DFT results

Crystal & Symmetry & Case & experiment & Method & Remark & Result \\
\hline
ZrMoWO$_{8}$ & Cm & +0.75% uniaxial strain along [010] & - & SevenNet-0 (machine-learned potential) & - & energy difference ΔE with respect to the unstrained lattice 0.187 meV atom⁻¹; applied uniaxial stress (σ > 0 for tension) 0.479 GPa \\
TiCo & Pm-3m & -3.6% uniaxial strain along [111], other dimensions held & - & BEEF-vdW & - & density of states N(E) averaged over approximately E$_{F}$ ± 0.2 eV 1.004 states/eV per atom; Fermi velocity averaged over the Fermi surface 3.297 10⁵ m/s; spin polarization P close to the Fermi level 34.71 %; MAE per atom (> 0 for easy axis) 0.001 meV atom⁻¹; volumetric magnetocrystalline anisotropy K$_{mc}$ (positive for easy axis, negative for easy plane) 0.006 MJ/m³; orbital magnetic moment of the most magnetic element 0.033 μB \\
Mg$_{2}$Hg$_{2}$STe$_{3}$ & P3m1 & - & - & MACE-MPA-0+D3(BJ) (machine-learned potential) & - & arithmetic mean of the Voigt and Reuss shear moduli 12.99 GPa; Young's modulus E in the Hill approximation 35.25 GPa; elastic stiffness constant C$_{11}$ 61.06 GPa; elastic stiffness constant C$_{12}$ 36.69 GPa; elastic stiffness constant C$_{13}$ 27.27 GPa; elastic stiffness constant C$_{33}$ 64.56 GPa \\
HgAl$_{2}$O$_{4}$ & P$\bar{4}$2m & - & - & MACE-MPA-0 (machine-learned potential) & - & elastic stiffness constant C$_{44}$ 38.89 GPa; Poisson's ratio (Hill) 0.319 \\
ScAs & P6$_{3}$/mmc & - & ScAs (Fm-3m): volume = 20.39 Å³/atom (diffraction) & hybrid DFT (HSE06) & - & volume per atom 21 Å³/atom \\
SrBi$_{2}$S$_{4}$ & Cmcm & - & - & MACE-MPA-0+D3(BJ) (machine-learned potential) & - & softest optical mode frequency at q = 0 (negative if unstable) -48.34 cm^-1 \\
Hf3ScSb2 & P-4m2 & - & - & rSCAN & doubtful: it includes the strain energy of another functional's geometry & E$_{form}$ -0.5 eV/atom \\
Mn$_{5}$Al$_{3}$ & I4/mcm & - & - & MACE-MPA-0 (machine-learned potential) & - & volume per atom 13 Å³/atom \\
Sc$_{3}$HfCo$_{4}$ & Pmmm & - & - & DFT-PBEsol & - & E$_{form}$ -0.4 eV/atom \\
LaLuO$_{3}$ & Imma & - & - & WC & - & effective mass of electrons 0.76 m_0 \\
CsRbLi$_{2}$SnO$_{4}$ & P$\bar{1}$ & - & - & DFT (r2SCAN) & - & mass per unit volume 4.484 g/cc; mean NN distance 2.145 angstrom; unit-cell parameter a 5.898 angstrom; unit cell dimension b 5.916 angstrom; length of lattice vector c 9.281 angstrom; ⟨d⟩ from the Sn site to its 4 NNs 1.973 angstrom \\
Fe$_{4}$RhGa$_{5}$ & P4/mmm & - & - & rSCAN & doubtful: it includes the strain energy of another functional's geometry & E$_{form}$ 0.0 eV/atom \\